GGA-PBEsol predicts that rhombohedral IrAl₅ (space group R3̄c, No. 167) ((0001) biaxial strain, ε = +0.8%) has a lattice constant a of 4.709 Å, a lattice constant c of 28.18 Å, a density of 6.023 g/cm³, a mean distance to the nearest neighbour of 2.702 Å, a shortest distance from Ir to its first shell of neighbours of 2.720 Å and a longest distance from Ir to its first shell of neighbours of 2.814 Å. rev-vdW-DF2 predicts that trigonal InGaSeTe (space group P3m1, No. 156) has a lattice constant a of 4.073 Å, a lattice constant c of 16.94 Å, a density of 5.337 g/cm³ and a mean distance to the nearest neighbour of 2.655 Å. PBE+D3(BJ) predicts that orthorhombic PdSbI (space group Pca2₁, No. 29) ((001) biaxial strain, ε = -1.5%) has a lattice constant a of 6.539 Å, a lattice constant b of 6.734 Å, a lattice constant c of 6.767 Å, a density of 7.915 g/cm³, a mean distance to the nearest neighbour of 2.709 Å and a shortest distance from I to its first shell of neighbours of 2.815 Å. GGA-PBEsol predicts that In4N3As (space group Pmm2) has a lattice constant a of 3.655 Å, a lattice constant b of 7.523 Å, a lattice constant c of 5.244 Å, a density of 6.636 g/cm³, a mean distance to the nearest neighbour of 2.227 Å and a shortest distance from In to its first shell of neighbours of 2.158 Å. GGA-PBE gives orthorhombic Mn₂Co₆As₂P (space group Pmmn, No. 59) a lattice constant a of 3.464 Å, a lattice constant b of 12.87 Å and a lattice constant c of 5.914 Å. GGA-PBE predicts that tetragonal Ba₃HfTi₂O₉ (space group P4mm, No. 99) (-1% [001] uniaxial strain) has a lattice constant a of 4.098 Å, a lattice constant c of 12.21 Å, a density of 6.727 g/cm³, a mean distance to the nearest neighbour of 2.165 Å, a shortest distance from Hf to its first shell of neighbours of 2.052 Å and a longest distance from Hf to its first shell of neighbours of 2.229 Å. GGA-PBE gives orthorhombic ScNbGe₂ (space group Pmn2₁, No. 31) ((100) biaxial strain, ε = -0.75%) a lattice constant a of 3.826 Å, a lattice constant b of 7.015 Å, a lattice constant c of 5.252 Å, a density of 6.669 g/cm³, a mean distance to the nearest neighbour of 2.634 Å and a shortest distance from Sc to its first shell of neighbours of 2.677 Å. GGA-PBEsol gives W2MoSi6 (space group C222) (-1.2% biaxial strain in the (100) plane) a lattice constant a of 4.601 Å, a lattice constant b of 7.835 Å, a lattice constant c of 6.511 Å, a density of 8.944 g/cm³, a mean distance to the nearest neighbour of 2.532 Å and a shortest distance from Si to its first shell of neighbours of 2.526 Å. GGA-PBEsol gives hexagonal HfN (hafnium(III) nitride) (space group P6₃/mmc, No. 194) a lattice constant a of 3.120 Å, a lattice constant c of 5.379 Å, a density of 14.10 g/cm³, a mean distance to the nearest neighbour of 2.248 Å, a shortest distance from Hf to its first shell of neighbours of 2.248 Å and a longest distance from Hf to its first shell of neighbours of 2.248 Å. In experiments on HfN (Fm-3m), the density is 14 g/cm³. GGA-PBE gives cubic cadmium monosulfide (space group F4̄3m, No. 216) a lattice constant a of 5.936 Å, a density of 4.588 g/cm³, a mean distance to the nearest neighbour of 2.570 Å, a shortest distance from S to its first shell of neighbours of 2.570 Å and a longest distance from S to its first shell of neighbours of 2.570 Å. As measured, it has a = 5.82 Å (zincblende, synthetic) and a density of 4.82 g/cm³ (cubic). GGA-PBE predicts that Sc2PbZrO6 (space group Pmn21) has a lattice constant a of 7.985 Å, a lattice constant b of 5.829 Å, a lattice constant c of 5.515 Å, a density of 6.266 g/cm³, a mean distance to the nearest neighbour of 2.134 Å and a shortest distance from O to its first shell of neighbours of 2.070 Å. PBE+U gives cubic Mn₃Sb₄O₆F₆ (space group I4̄3m, No. 217) a lattice constant a of 8.550 Å. PBE+D3(BJ) gives BiSb3Se2Te4 (space group R3m) a lattice constant a of 4.222 Å, a lattice constant c of 58.52 Å, a density of 6.852 g/cm³ and a mean distance to the nearest neighbour of 2.972 Å. GGA-PBE predicts that cubic BaTiO3 (space group Pm-3m) has a lattice constant a of 4.027 Å, a density of 5.929 g/cm³, a mean distance to the nearest neighbour of 2.180 Å, a shortest distance from O to its first shell of neighbours of 2.014 Å and a longest distance from O to its first shell of neighbours of 2.014 Å. When BaTiO3 (Pm-3m) is measured, a = 4.01 Å (cubic perovskite) and the density is 6.02 g/cm³ (cubic). GGA-PBEsol predicts that Sn2GeSi3N8 (space group Pm) (-1% biaxial strain in the (001) plane) has a lattice constant a of 7.907 Å, a lattice constant b of 3.062 Å, a lattice constant c of 8.025 Å, a density of 4.868 g/cm³, a mean distance to the nearest neighbour of 1.787 Å and a shortest distance from Sn to its first shell of neighbours of 1.961 Å. GGA-PBEsol gives monoclinic HfTa₂Nb₂C₅ (space group Cm, No. 8) ((001) biaxial strain, ε = -0.8%) a lattice constant a of 10.05 Å, a lattice constant b of 4.429 Å, a lattice constant c of 7.054 Å, a density of 11.81 g/cm³, a mean distance to the nearest neighbour of 2.211 Å and a shortest distance from Nb to its first shell of neighbours of 2.215 Å. PBE+D3(BJ) predicts that trigonal CuGaO₂ (copper(I) gallium oxide) (space group P3m1, No. 156) ((0001) biaxial strain, ε = -0.5%) has a lattice constant a of 3.196 Å, a lattice constant c of 15.96 Å, a density of 5.831 g/cm³, a mean distance to the nearest neighbour of 1.918 Å, a shortest distance from Cu to its first shell of neighbours of 1.848 Å and a longest distance from Cu to its first shell of neighbours of 2.086 Å. Experimentally, unstrained CuGaO2 (R-3m) has a density of 6.034 g/cm³ (X-ray). GGA-PBE gives monoclinic AgCd₂FeTe₄ (space group Cm, No. 8) a lattice constant a of 15.05 Å, a lattice constant b of 4.517 Å, a lattice constant c of 7.853 Å, a density of 5.665 g/cm³, a mean distance to the nearest neighbour of 2.702 Å and a β of the conventional cell of 99.28 °. GGA-PBE predicts that tetragonal V₉Ni₂P₄ (space group P4/mbm, No. 127) has a lattice constant a of 10.86 Å and a lattice constant c of 3.219 Å. GGA-PBE gives β-lithium orthophosphate ((100) biaxial strain, ε = +1.5%) a lattice constant a of 6.085 Å, a lattice constant b of 5.354 Å, a lattice constant c of 4.971 Å, a density of 2.374 g/cm³, a mean distance to the nearest neighbour of 1.710 Å and a shortest distance from P to its first shell of neighbours of 1.560 Å. In the lab, Li3PO4 (Pmn21) shows a = 6.13, c = 4.87 Å (powder X-ray diffraction, on the paper's own axes). In the lab, unstrained Li3PO4 (lithiophosphate, Pmn21) shows a density of 2.46 g/cm³ (measured specific gravity). PBE+U gives tetragonal Eu₂Os₅GaSi₈ (space group I4/mmm, No. 139) a lattice constant a of 6.145 Å and a lattice constant c of 13.21 Å. GGA-PBEsol predicts that La3Ti2N3O4 (space group I-4m2) (-1.5% uniaxial strain along [001]) has a lattice constant a of 3.922 Å, a lattice constant c of 20.22 Å, a density of 6.601 g/cm³, a mean distance to the nearest neighbour of 2.119 Å, a shortest distance from N to its first shell of neighbours of 1.904 Å and a longest distance from N to its first shell of neighbours of 1.964 Å. GGA-PBEsol predicts that trigonal GaAl₂PAs₂ (space group P3m1, No. 156) (at a pressure of 6 GPa) has a lattice constant a of 3.872 Å, a lattice constant c of 9.491 Å, a density of 4.104 g/cm³, a mean distance to the nearest neighbour of 2.354 Å, a shortest distance from P to its first shell of neighbours of 2.312 Å and a longest distance from P to its first shell of neighbours of 2.346 Å. GGA-PBE predicts that cubic NiAl (nickel monoaluminide) (space group P2₁3, No. 198) has a lattice constant a of 4.626 Å, a density of 5.747 g/cm³, a mean distance to the nearest neighbour of 2.415 Å and a shortest distance from Ni to another atom of 2.415 Å. When NiAl (Pm-3m) is measured, the density is 5.86 g/cm³. GGA-PBE predicts that trigonal Cs₂AuMnCl₆ (space group P3̄m1, No. 164) (at a pressure of 8 GPa) has a lattice constant a of 6.731 Å, a lattice constant c of 5.874 Å, a density of 5.262 g/cm³, a mean distance to the nearest neighbour of 2.631 Å, a shortest distance from Au to its first shell of neighbours of 2.606 Å and a longest distance from Au to its first shell of neighbours of 2.606 Å. GGA-PBEsol gives tetragonal Hf₂Nb₂TiC₅ (space group I4mm, No. 107) a lattice constant a of 3.178 Å, a lattice constant c of 22.34 Å, a density of 9.577 g/cm³, a mean distance to the nearest neighbour of 2.198 Å, a shortest distance from Nb to its first shell of neighbours of 2.127 Å and a longest distance from Nb to its first shell of neighbours of 2.298 Å. GGA-PBE predicts that orthorhombic ZrTiSi₄ (space group Amm2, No. 38) ((001) biaxial strain, ε = -0.5%) has a lattice constant a of 3.611 Å, a lattice constant b of 3.604 Å, a lattice constant c of 14.29 Å, a density of 4.490 g/cm³, a mean distance to the nearest neighbour of 2.534 Å and a shortest distance from Ti to its first shell of neighbours of 2.610 Å. r²SCAN gives triclinic NaH₂As₃O₉ (space group P1̄, No. 2) a lattice constant a of 7.215 Å, a lattice constant b of 7.554 Å, a lattice constant c of 7.855 Å, a density of 3.773 g/cm³ and a mean distance to the nearest neighbour of 1.555 Å. Measurements on it find a = 7.167, b = 7.575, c = 7.85 Å (diffraction structure determination, on the paper's own axes). GGA-PBEsol predicts that CdSnO3 (space group Cm) has a lattice constant a of 14.06 Å, a lattice constant b of 3.220 Å, a lattice constant c of 5.544 Å, a density of 7.388 g/cm³, a mean distance to the nearest neighbour of 2.090 Å and a β of the conventional cell of 91.02 °. In experiments on CdSnO3 (perovskite type, Pnma), the density is 7.615 g/cm³ (X-ray cell volume). GGA-PBE gives AuCuSn2 (space group P-6m2) (-1.6% biaxial strain in the (0001) plane) a lattice constant a of 4.241 Å, a lattice constant c of 10.85 Å, a density of 9.783 g/cm³, a mean distance to the nearest neighbour of 2.688 Å, a shortest distance from Cu to its first shell of neighbours of 2.506 Å and a longest distance from Cu to its first shell of neighbours of 2.750 Å. GGA-PBEsol predicts that NbMoRuCo (space group Pmmm) has a lattice constant a of 3.691 Å, a lattice constant b of 3.850 Å, a lattice constant c of 3.929 Å, a density of 10.38 g/cm³ and a mean distance to the nearest neighbour of 2.667 Å. GGA-PBEsol predicts that TiSe (space group P63/mmc) (+2.4% biaxial strain in the (0001) plane) has a lattice constant a of 3.438 Å, a lattice constant c of 6.635 Å, a density of 6.202 g/cm³, a mean distance to the nearest neighbour of 2.587 Å, a shortest distance from Ti to its first shell of neighbours of 2.587 Å and a longest distance from Ti to its first shell of neighbours of 2.587 Å. When unstrained TiSe (hexagonal, P63/mmc) is measured, a = 3.566, c = 6.233 Å.